Calculated properties

- ScAlO3 in Pm-3m: TPSS calculated band gap 1.65 eV
- GeSb2Se4, 2D form, two layers, turned 180°, Se over Sb: r2SCAN+rVV10 calculated band gap 0.00 eV
- Pb4TeSSe2 in P4mm, No. 99, 1 + 1 superlattice: DFT-PBEsol calculated band gap 0.32 eV
- Hf2ZrCBN in Pc, No. 7, 2 + 2 superlattice: DFT-PBEsol calculated band gap 0.00 eV
- TiSe2, 2D form: PBE+D3(BJ) calculated band gap 0.00 eV
- WS2 in P63/mmc, No. 194: optB88-vdW calculated band gap 1.02 eV; vs observed: band gap 1.32 eV (indirect, bulk)
- MgSiO3 in C2/m, No. 12: DFT-PBE calculated band gap 4.44 eV; vs observed: MgSiO3 (enstatite, Pbca): band gap 8.8 eV (300 K, normal-incidence specular reflectance)
- AsSbSe2Te, sheet, two layers, turned 180°, Se over Te: PBE+D3(BJ) calculated band gap 0.45 eV
- BaSrO4 in Pmmn, No. 59, 2 + 2 superlattice: HSE06@PBE calculated band gap 4.16 eV
- Ta4MoWCo2 in P4/nmm, No. 129, 2 + 2 superlattice: DFT (LDA) calculated band gap 0.00 eV
- MoSTe in P63mc, No. 186: HSE06@PBE calculated band gap 0.73 eV
- In2SeS, sheet, two layers, turned 180°, Se over S: hybrid DFT (HSE06) calculated band gap 2.17 eV
- CdZnSSe in P3m1, No. 156: SCAN calculated band gap 1.60 eV; vs observed: Cd0.5Zn0.5S0.5Se0.5 (wurtzite, P63mc): band gap 2.43 eV (film, 300 K, optical transmission)
- GaS, 2D form, two layers, turned 180°, S over Ga: PBE+D3(BJ) calculated band gap 2.10 eV
- Hf2TiSnC2O2 in Pm, No. 6, 2 + 2 superlattice: DFT (r2SCAN) calculated band gap 0.00 eV
- Bi2Se2Te, 2D form, two layers, parallel, Se over Bi: HSE06@PBE calculated band gap 1.31 eV